compound & space group & system & measured & functional & calculated band gap [eV] \\
\hline
FeB-type YNi & - & (001) face, 13.5 Å thin film & - & DFT (PBE) & 0.0 \\
Pb3Se2Te & I4/mmm & (110) surface, 9.3 Å film & - & DFT (PBEsol) & 0.5 \\
ordered Zn0.25Cd0.75S0.25Se0.25Te0.5 & Pmm2, orthorhombic & - & - & r2SCAN+rVV10 & 0.9 \\
φ-AgIn$_2$ & I4/mcm, no. 140 & - & band gap 0 eV (C16, a metal, no gap) & DFT (PBEsol) & 0.0 \\
Cu & Fm-3m & (001) surface, 19.6 Å film & bulk Cu (Fm-3m): band gap 0 eV (a metal, no gap) & WC & 0.0 \\
AgO$_4$I & I$\bar{4}$2m, no. 121 & (100) face, 7.8 Å thin film & bulk AgO4I (I41/a): band gap 1.69 eV (direct) & hybrid DFT (HSE06) & 1.5 \\
MgZnO$_2$ & P3m1, no. 156 & (11$\bar{2}$0) face, 9.8 Å thin film & Mg0.5Zn0.5O (alloy): band gap 4.5 eV (film) & DFT (PBEsol) & 2.1 \\
CaMg$_2$Bi$_2$ & P$\bar{3}$m1, no. 164 & (0001) face, 22.8 Å thin film & - & HSE06@PBE & 1.2 \\
cubic sodium magnesium trifluoride & - & - & - & vdW-DF-cx & 6.1 \\
monoclinic SSb4SeTe4 & Pm & sheet, layer count 1 & - & HSE06@PBE & 1.2 \\
ε-Ag$_3$Sn & Pmmn, no. 59 & (100) face, 9.8 Å thin film & bulk Ag3Sn (Pmmn): band gap 0 eV (a metal, no gap) & WC & 0.0 \\
In2Ga2S3Se & Pm & - & - & DFT (PBEsol) & 1.1 \\
rutile GeO2 & P42/mnm & (101) surface, 9.6 Å film & bulk GeO2 (rutile, P42/mnm): band gap 4.6 eV & DFT-LDA & 1.2 \\
LiNbO3-type lithium metatantalate & - & - & band gap 4.53 eV (powder, diffuse reflectance) & DFT-LDA & 3.7 \\
Hf$_3$Sn$_3$O$_2$ & P$\bar{6}$2m, no. 189 & - & - & SCAN & 0.0 \\
TiGeO$_4$ & P6$_3$mc, no. 186 & - & - & HSE03 & 5.9 \\
chalcopyrite copper aluminium diselenide & - & (110) face, 4.0 Å thin film & bulk CuAlSe2 (chalcopyrite, I-42d): band gap 2.71 eV & r2SCAN0 & 4.5 \\
Rb$_2$Pd$_3$Se$_4$ & Fddd, no. 70 & (010) face, 11.3 Å thin film & - & DFT (PBE) & 0.0 \\
phenacite-type germanium(IV) nitride & - & (0001) face, 7.7 Å thin film & - & PBE0@PBE & 2.8 \\
tetragonal AGS & - & (110) face, 6.0 Å thin film & bulk AgGaS2 (I-42d): band gap 2.7 eV (300 K, thermal gap) & DFT (PBE) & 1.8 \\
6R-lead diiodide & - & - & PbI2 (P-3m1): band gap 2.32 eV (298 K, direct) & DFT-LDA & 2.0 \\
Cr$_3$CoS$_4$Br$_4$ & - & two-dimensional (2D) nanosheet & - & HSE03 & 1.2 \\
ZnP2 & P41212 & (001) surface, 18.4 Å film & bulk ZnP2 (P41212): band gap 2.22 eV (4.2 K, indirect absorption edge) & PW91 & 1.4 \\
BaSrBi & Imm2, no. 44 & (010) face, 5.3 Å thin film & - & DFT (PBE) & 0.0 \\
SnGeO$_4$ & I$\bar{4}$m2, no. 119 & (100) face, 5.9 Å thin film & - & HSE06@PBE & 3.0 \\
Li$_3$NbTeS$_3$ & R3m, no. 160 & - & - & HSE06@PBE & 3.3 \\
orthorhombic tin(II) sulfide & Pnma, no. 62 & (110) face, 9.5 Å thin film & bulk SnS (orthorhombic, Pnma): band gap 1.09 eV (300 K, direct) & HSEsol & 1.4 \\
cadmium(II) telluride & - & (110) surface slab, thickness ≈ 12 Å, S substituted for the outermost Te & - & PBEsol+D3(BJ) & 0.8 \\
fcc technetium & - & - & Tc (P63/mmc): band gap 0 eV (a metal, no gap) & DFT-LDA & 0.0 \\
trimagnesium diphosphide & P$\bar{3}$m1, no. 164 & - & Mg3P2 (Ia-3): band gap 1.6 eV (approximate value) & DFT-LDA & 1.1 \\
LiAgF$_4$ & P2$_1$/c, no. 14 & (001) face, 4.0 Å thin film & - & HSE06@PBE & 3.8 \\
Au$_3$Cd$_2$ & C2/m, no. 12 & - & - & PW91 & 0.0 \\